First-principles data

GeSi4C5 [P3m1, #156], same cell size and shape as SnSi4C5 by optB88-vdW → calculated energy gap 2.16 eV
NaGaSeTe [R3m, #160] by rev-vdW-DF2 → ΔH_f -0.13 eV/atom
half-Heusler TiCoSb [F-43m, #216], biaxial ε_∥ = -3%, (111) plane by revPBE → calculated energy gap 0.95 eV
Zr3GeSi2N8 [Pm, #6] by HSE06@PBE → calculated energy gap 3.03 eV
Co2Si [P6_3/mmc, #194], P = 3 GPa by DFT-PBE → density of states N(E) averaged over approximately E_F ± 0.2 eV 0.904 states/eV per atom
L11 CoPt by vdW-DF-C09 → volume per atom 13.1 Å³ per atom [lab value: CoPt (P4/mmm): volume = 13.34 Å³/atom (diffraction)]
WMo3S8 [Pmm2, #25] by PBE+D3(BJ) → volume per atom 17.3 Å³ per atom
Zn4SSeTe2 [P-42m] by r2SCAN0 → calculated minimum direct energy gap 2.866 eV
Si4GeSn3 [Cm, #8] by DFT (LDA) → volume per atom 24.4 Å³ per atom
fluorite TiO2 [Fm-3m, #225] by PET-MAD-S 1.6 (machine-learned potential) → volume per atom 9.2 Å³ per atom [lab value: TiO2 (P42/mnm): volume = 10.41 Å³/atom (diffraction)]
TaNbN2 [C2, #5] by PET-MAD-S 1.6 (machine-learned potential) → volume per atom 11.5 Å³ per atom
ZrV3O8 [C2/m, #12], uniaxial strain ∥ [010]: -2% by DFT-PBEsol → volume per atom 10.3 Å³ per atom
NdSH [P4/nmm, #129] by LDA (VWN) → calculated energy gap 0.00 eV
ThCr2Si2-type LaCo2P2 by DFT-PBEsol → volume per atom 15.4 Å³ per atom
LaScCr2O6 [R3, #146], P = 5 GPa by DFT-r2SCAN → hole effective mass m_h* harmonically averaged over directions 4.445 m_0, largest on-site spin moment 2.745 μB
Sn2Ge2Se3Te [Pm, #6], applied [010]–[001] shear of +2.25% by TASK → calculated energy gap 0.99 eV
TiTaGeSi3 [C222, #21] by PET-OMat-S (machine-learned potential) → lowest zone-center optical phonon frequency (negative if imaginary) 88.83 cm-1
KH2N [P4_2/ncm, #138] by PBE+D3(BJ) → average electron effective mass 0.41 m_0
MgSO [R3m, #160], +1.6% (0001) biaxial strain, out-of-plane dimension fixed by CHGNet 0.3.0 (machine-learned potential) → total energy per atom referenced to zero strain 2.639 meV/atom, mean biaxial stress (tension positive) 1.454 GPa
MgAgCdSn [F-43m] by PET-OMAD-S (machine-learned potential) (remark: without LO-TO splitting) → highest optical phonon frequency at Γ 168 cm-1
hexagonal close-packed Y by DFT (LDA) → basal-plane ρλ 12.61 10⁻¹⁶ Ω m², ρλ along the c-axis 5.648 10⁻¹⁶ Ω m²
pentlandite Co9S8, +2% (001) biaxial strain, out-of-plane dimension fixed by DFT-PBEsol → calculated energy gap 0.00 eV [lab value: unstrained Co9S8 (Fm-3m): band gap = 0 eV (metallic, no gap)]
In2GaN2Sb [P3m1, #156] by DFT-PBE → ΔH_f 0.09 eV/atom
wurtzite CdSe by DFT-PBEsol → bulk modulus 53 GPa [lab value: bulk modulus = 53 GPa (wurtzite)]
Cr4AlPbC2 [P-6m2, #187] by PET-OMat-S (machine-learned potential) → volume per atom 12.6 Å³ per atom
Mn2FeNi [P2/m], -0.8% biaxial strain in the (001) plane by DFT-PBE (remark: doubtful) → volume per atom 11.2 Å³ per atom
ScNbPSe2 [R3m] by optB88-vdW → density of states N(E) averaged over approximately E_F ± 0.2 eV 0.464 states/eV per atom
AlCu [Pm-3m], started as CsCl type by DFT-PBE → density of states N(E) averaged over approximately E_F ± 0.2 eV 0.347 states/eV per atom, ⟨v_F⟩ 9.031 10⁵ m/s
SnSiO4 [I4_1md, #109], biaxial ε_∥ = -1.2%, (001) plane by HSE06@PBE → calculated minimum direct energy gap 4.498 eV
PdSe [F-43m] by DFT (LDA) → density of states N(E) averaged over approximately E_F ± 0.2 eV 0.907 states/eV per atom, ⟨v_F⟩ 6.202 10⁵ m/s
Pt2CoPdGe2Si2 [Pm, #6] by DFT-PBEsol → density 10.82 g/cm³, average nearest-neighbor distance ⟨d_NN⟩ 2.385 Å, cell parameter a 5.483 Å, cell length b 3.511 Å, c lattice constant 6.036 Å, lattice angle β of the conventional cell 90.24 degrees
CaZn2Sb2 [P-3m1], at 2 GPa by r2SCAN+D4 → calculated minimum direct energy gap 0.188 eV [lab value: CaZn2Sb2 (P-3m1) at ambient pressure: band gap = 0.26 eV (polycrystal, thermal gap from the Seebeck maximum)]